Simulation summary

formula	space group	case	expt.	theory	remark	result
palmierite-type Ba3V2O8	-	-	-	r2SCAN+rVV10	the highest polar mode's	TO phonon at Γ 875 cm⁻¹
W	-	-	longitudinal speed of sound 5410 m/s, transverse speed of sound 2.883 km/s (297 K, isotropic average from single-crystal elastic constants), Debye temperature 405 K (calorimetric, from specific heat at very low temperatures)	BLYP	-	longitudinal speed of sound 4.95 km/s; transverse speed of sound 2.65 km/s; Debye temperature 345 K
Ag2MoI4O14	C2/c	-	-	r²SCAN	-	lattice constant a 12.576 Å; lattice constant b 5.692 Å; lattice constant c 17.514 Å; cell angle β 99.21 degrees
ZnSO4·7H2O	P212121	-	-	r2SCANh	-	isotropic shear modulus 11.4 GPa; isotropic Young's modulus 30.1 GPa; isotropic Poisson's ratio 0.317; elastic constant C11 39.5 GPa; elastic constant C12 22.4 GPa; elastic constant C13 21.7 GPa
tetragonal PtS	-	-	formation enthalpy -81.6 kJ/mol (cooperite)	r2SCANh	-	energy of formation -0.6 eV/atom
anosovite-type Ta3N5	-	geometry optimized with r2SCAN	-	LC-ωPBE	-	computed band gap 7.1 eV
NaCl-type LaP	-	-	cohesive energy 1050 kJ/mol (heats of formation)	r²SCAN	-	cohesive energy 5.48 eV per atom
sursassite Mn2Al3Si3O11(OH)3	-	-	-	HSE06	-	bulk modulus 139 GPa
rock-salt EuO	-	-	Debye temperature 353 K	vdW-DF2	-	longitudinal speed of sound 4.54 km/s; transverse speed of sound 2.66 km/s; Debye temperature 339 K
CsSCN	#62	-	-	optB86b-vdW	-	elastic constant C33 31.4 GPa; elastic constant C44 2.8 GPa; elastic constant C66 3.8 GPa
stannite Cu2CdSnSe4	#121	-	volume 24.26 Å³/atom (diffraction)	rVV10	-	volume 26 Å³/atom
Cu3Mg(OH)6Cl2	P-3m1	-	volume 10.88 Å³/atom (293 K, diffraction)	B3LYP	-	volume 11 Å³/atom